DFT results

- Cu₂GeO₃ in Cc, #9: HSE06 volume 13 Å³/atom
- RuCoGaGe in F-43m, (110) surface, 4.2 Å film: r2SCAN mean distance to the nearest neighbour 2.500 Å, distance between the film's outermost nuclei 2.450 Å, shortest distance between two atoms 2.474 Å
- CsHSe (100) surface in P2₁/m, #11, 9.5 Å film: HSE06 distance between the film's outermost nuclei 7.097 Å, shortest distance between two atoms 1.470 Å
- ScTaS₄ in P2/m, #10, 2D slab, 3 layers: LDA electron affinity 6.2 eV
- MgV₂O₄ in P3m1, #156: r²SCAN+rVV10 density of states within about 0.4 eV of the Fermi level 0.386 states/eV per atom, spin polarisation near the Fermi level 99.77 %, largest spin moment on one atom 1.706 μB; vs lab value: MgV2O4 (tetragonally distorted spinel, I-4m2): ordered moment 0.47 μB (for V, neutron diffraction)
- Sr₃AlO₄H in I4/mcm, #140, N-on-O substitution (N_O), 1 in 16: HSE06 theoretical gap between filled and empty levels 2.804 eV, net spin moment of the cell 1 μB, largest spin moment on one atom 0.640 μB
- ordered In₁.₅Al₀.₅O₃ (112̄0) surface in P6̄m2, #187, 5.1 Å film: HISS theoretical band gap 3.3 eV
- Ti₂VN₃ (010) surface in P2₁/m, #11, 8.8 Å film: r2SCAN density of states within about 0.2 eV of the Fermi level 0.419 states/eV per atom
- ThSi2-type yttrium disilicide in I4₁/amd, #141, As-on-Si substitution (As_Si), 1 in 20: r2SCAN lattice constant a 3.995 Å, lattice constant c 14.59 Å, mean distance from the doped site to its 3 nearest neighbours 2.520 Å, change in volume per atom 1.192 %
- Ti₂InN MAX phase: LDA density of states within about 0.2 eV of the Fermi level 0.558 states/eV per atom
- CoCu2 in P2/m: SevenNet-0 (machine-learned potential) bulk modulus 158 GPa
- CaLaS₂ (110) surface in P4/mmm, #123, 11.5 Å film: SevenNet-l3i5 (machine-learned potential) surface energy 0.4 J/m2